Computed values

With DFT-LDA, we obtain for Mo2Zn [P-3m1, #164] a V/N of 15 Å³/atom.
With DFT (PBEsol), we obtain for AlCuZn2 [P63/mmc] a V/N of 14 Å³/atom.
With HISS+SOC, we obtain for La6LuScO2 [Fm-3m] (-1% biaxial strain in the (001) plane) a V/N of 27 Å³/atom.
Calculations on tetragonal ZrO2 (+2% (100) biaxial strain) with r2SCAN meta-GGA yield a V/N of 12 Å³/atom. As measured, unstrained ZrO2 (P42/nmc) has a volume of 11.13 Å³/atom (diffraction).
With DFT (PBEsol), we obtain for Mg2SnGe2O8 [C2/m, #12] a V/N of 11 Å³/atom.
With HSE06 hybrid DFT, we obtain for Sr2Pd3 [Immm, #71] a V/N of 24 Å³/atom.
With vdW-DF2, we obtain for SrCaOTe [P63mc, #186] a V/N of 30 Å³/atom.
With PET-OMat-S (machine-learned potential), we obtain for Ba2NiAgAs2 [P-6m2] a V/N of 27 Å³/atom.
With DFT (PBEsol), we obtain for AgGaTe2 [I-42d, #122] a V/N of 30 Å³/atom. In the lab, it shows a volume of 29.51 Å³/atom (diffraction).
Calculations on Ba4P2S [Cmce, #64] with DFT (PBEsol) yield a V/N of 37 Å³/atom.
With HSE06 hybrid DFT, we obtain for Li2HfWO6 [R-3] a V/N of 11 Å³/atom.
Calculations on SnBr2 [C2/m, #12] (pressurized to 8 GPa) with r2SCAN+rVV10 yield a V/N of 25 Å³/atom.
Calculations on GaInS3 [Cmc21, #36] with optB88-vdW yield a V/N of 23 Å³/atom.
With DFT (PBEsol), we obtain for Rh3Pt6Zn2Cd [C2/m, #12] a V/N of 15 Å³/atom.
With HSE06 hybrid DFT, we obtain for Li5Ag [P-62m, #189] a V/N of 18 Å³/atom.
Calculations on VIr2Zn [P4/mmm, #123] (+1% (001) biaxial strain) with AM05 yield a V/N of 14 Å³/atom.
With r2SCAN+D3(BJ)-ATM, we obtain for Zr3ScV4Ge4 [I4mm] a V/N of 17 Å³/atom.
With PBEsol+D3(BJ), we obtain for InGaSe2 [P3m1] (at 2 GPa) a V/N of 24 Å³/atom.
With DFT-LDA, we obtain for CdZnSi2Sb3P [P1] a V/N of 25 Å³/atom.
With GFN1-xTB (tight binding), we obtain for B5P3AsSb [R3m, #160] a V/N of 13 Å³/atom.
With DFT (PBEsol), we obtain for BaCu2 [Fd-3m, #227] a V/N of 20 Å³/atom.
With HSE06 hybrid DFT, we obtain for monoclinic Lu2O3 [C2/m, #12] a V/N of 13 Å³/atom. Measurements on Lu2O3 (I213) find a volume of 13.94 Å³/atom (diffraction).
Calculations on Rb2TeS2 [Cmc21, #36] (+3% (001) biaxial strain) with DFT (PBEsol) yield a V/N of 32 Å³/atom.
With r2SCAN meta-GGA, we obtain for Al2BN2P [Imm2, #44] a V/N of 11 Å³/atom.